According to DFT-PBEsol, a neutral vacancy on the boron sublattice in AlBNSb [R3m] (relative to the pure elements, supercell of 28 atoms) has a formation energy of -1.06 eV.
According to PW91, the (110) facet of rutile (titanium dioxide) (film 9.7 angstroms in thickness) has an IP of 7.40 eV. Measurements on the (110) surface of TiO2 (P42/mnm) find an ionisation energy of 7.67 eV (single crystal, (110) face, UPS work function plus XPS valence-band edge).